formula & symmetry & system & observed & method & VBM depth below vacuum [eV] \\
\hline
hexagonal WS2 & P6_3/mmc & 2D form, N = 3 layers & WS2 (R3m): ionisation energy = 5.74 eV (film, 1 layer) & rev-vdW-DF2 & 5.4 \\